DFT-PBE run on orthorhombic NbTi₃Si₄ in Pmmm, -1.5% biaxial strain parallel to (100) finished: maximum first-shell Si–neighbour separation r_max = 2.887 Å, out-of-plane strain normal to (100) = 1.462 %
LAK run on monoclinic SbFeO₂F₂ in C2/c, +2% biaxial strain parallel to (100) finished: maximum local spin moment = 4.208 μB
HSE06@PBE run on forsterite (Mg2SiO4) in Pnma finished: computed Eg = 6.7 eV [lab value: band gap 8.7 eV (forsterite, 300 K, normal-incidence specular reflectance)]
DFT-HSE06 run on rhombohedral In₂GaAlO₆ in R3 finished: computed Eg = 3.8 eV
SevenNet-0 (machine-learned potential) run on rhombohedral BaSnO₂F₂ in R3m finished: enthalpy of formation = -2.4 eV per atom
revPBE+D3 run on w-BN in P63mc finished: mean atomic volume = 6 Å3/atom [lab value: BN (F-43m): volume 5.91 Å³/atom (diffraction)]
DFT-PBE run on Mg2TiGeO6 in R3, -2.4% biaxial strain in the (10-10) plane, other dimensions held finished: computed Eg = 3.3 eV
PET-OMAD-S (machine-learned potential) run on tetragonal Mg₂GaVP₄ in I-4 finished: arithmetic mean of the Voigt and Reuss shear moduli = 17.10 GPa, isotropic Young's modulus in the Voigt–Reuss–Hill (VRH) scheme = 47.30 GPa, stiffness matrix element C11 = 89.35 GPa, stiffness matrix element C12 = 60.27 GPa, stiffness matrix element C13 = 57.86 GPa, stiffness matrix element C33 = 79.41 GPa
DFT-PBE run on tetragonal HfTiSi₂O₈ in I-4m2 finished: computed lowest direct band-gap energy E_dir = 2.623 eV
DFT-PBEsol run on trigonal YScN₂ in P3m1, (0001)-plane biaxial strain: +2%, cell clamped out of plane finished: computed Eg = 0.0 eV
PET-OMat-S (machine-learned potential) run on cubic Laves phase LaNi₂, +0.5% biaxial strain parallel to (110) finished: total energy per atom referenced to zero strain = 0.322 meV/atom, average of the two in-plane principal stresses (tension taken as positive) = 0.619 GPa
HSE03 run on MoSe₂, two-dimensional crystal, uniaxial Δa/a0 = +1% at fixed transverse dimensions, with a the shortest lattice vector finished: conduction band minimum below the vacuum level = 4.0 eV